Compound	Symmetry	Case	Theory	Volume [Å³ per atom]	measured
CdCl2-type CoCl2	-	-	DFT (LDA)	18.3	volume 21.09 Å³/atom (diffraction)
Rb2KAg3Sb2	R-3m	-2% biaxial strain in the (10-10) plane	DFT-PBEsol	31.5	-
LaLu5IrSe2	Amm2	-	r²SCAN+SOC	24.0	-
In3Ga2P4As	I-4m2	at 3 GPa	hybrid DFT (HSE06)	23.1	-